When WSi2 (hexagonal, P6222) is measured, the band gap is 0.4 eV (film, from temperature dependence of resistivity, resistivity versus temperature). At the DFT (PBEsol) level, tetragonal WSi2 shows a theoretical band gap of 0.00 eV.
At the RPBE level, orthorhombic ordered Sc0.5Al0.5N (Pna21, orthorhombic) shows a theoretical band gap of 3.07 eV.
According to HSE06 hybrid DFT, orthorhombic Al2LuLaO6 (Pmma, orthorhombic) (Pmma order with 67% unlike pairs) has a theoretical band gap of 5.77 eV.
When BN (phase not stated) is measured, the band gap is 6.4 eV (300 K, indirect). According to PBE0, w-BN (P63mc) has a theoretical band gap of 7.33 eV.
At the HSE06@PBE level, tetragonal ordered LiTa0.5Nb0.5O3 (P4/m, tetragonal) (at 3 GPa) shows a theoretical band gap of 3.90 eV.
According to AM05, IrCuAl (F-43m) has a theoretical band gap of 0.00 eV.
At the LAK level, orthorhombic PbGe9 (Imm2, orthorhombic) (-4.5% uniaxial strain along [100], other dimensions held) shows a theoretical band gap of 0.00 eV.
At the PBE0 level, trigonal SnHfSSe3 (P3m1, trigonal) (+2% biaxial strain in the (0001) plane, other dimensions held) shows a theoretical band gap of 1.94 eV.
According to RPBE, monoclinic ordered HgSe0.2Te0.8 (Cm, monoclinic) (+1% biaxial strain in the (001) plane, other dimensions held) has a theoretical band gap of 0.00 eV.
At the PBE0@PBE level, trigonal ordered InTe0.5Se0.25S0.25 (P3m1, trigonal) (P3m1 order with 12% unlike pairs) shows a theoretical band gap of 0.91 eV.
When Si0.5Ge0.5 (alloy, amorphous) is measured, the optical gap is 1.43 eV (film, hydrogenated a-Si,Ge:H, about 50 at.% Ge, magnetron sputtered, Tauc plot). At the PBEsol0 level, monoclinic ordered Si0.5Ge0.5 (Cm, monoclinic) (at 0.5 GPa) shows a theoretical band gap of 1.60 eV.
According to HSE06 hybrid DFT, monoclinic BiSbTe3 (C2/m, monoclinic) has a theoretical band gap of 0.29 eV.
At the DFT (PBEsol) level, Au4Pb2P3Sb (Cm) (-1% uniaxial strain along [100]) shows a theoretical band gap of 0.00 eV.
As measured, MnO (Fm-3m) has a band gap of 3.6 eV (298 K). According to DFT (PBE), tetragonal MnO (I-4m2, tetragonal) has a theoretical band gap of 0.00 eV.
At the DFT (PBEsol) level, BaCaMg4Sb4 (P2/m) shows a theoretical band gap of 0.68 eV.
At the r2SCAN meta-GGA level, monoclinic SnTiS4 (Pc, monoclinic) (+2.4% biaxial strain in the (001) plane) shows a theoretical band gap of 0.18 eV.
When unstrained CdSe (hexagonal (α)) is measured, the band gap is 1.7 eV (direct). At the DFT (PBE) level, hexagonal CdSe (P63mc, hexagonal) (on the lattice of CdS) shows a theoretical band gap of 0.85 eV.
According to AM05, Ta2NbCrN4 (P3m1) (+3.6% biaxial strain in the (0001) plane, other dimensions held) (remark: doubtful) has a theoretical band gap of 0.00 eV.
At the DFT (PBE) level, monoclinic NiPtGeSi (Pm, monoclinic) (+3% biaxial strain in the (001) plane) shows a theoretical band gap of 0.00 eV.
At the GW (G0W0@PBE) level, monoclinic ordered WS0.75Se1.25 (Pm, monoclinic) (+2.4% shear strain between [010] and [001]) shows a theoretical band gap of 1.13 eV.
In experiments on LaScO3 (Pnma), the band gap is 6.0 eV (onset of optical conductivity). According to MS2, LaScO3 (R-3c) has a theoretical band gap of 4.55 eV.
In experiments on PtCs2Cl6 (Fm-3m), the optical gap is 2.16 eV (powder). According to WC, vacancy-ordered double perovskite PtCs2Cl6 has a theoretical band gap of 1.76 eV.
According to DFT (PBE), hexagonal MnCsI3 (P63/mmc, hexagonal) (+1.2% shear strain between [1-100] and [0001]) has a theoretical band gap of 1.85 eV.
According to r2SCAN meta-GGA, ZrVC2 (P4/mmm) (+3% biaxial strain in the (001) plane, other dimensions held) has a theoretical band gap of 0.00 eV.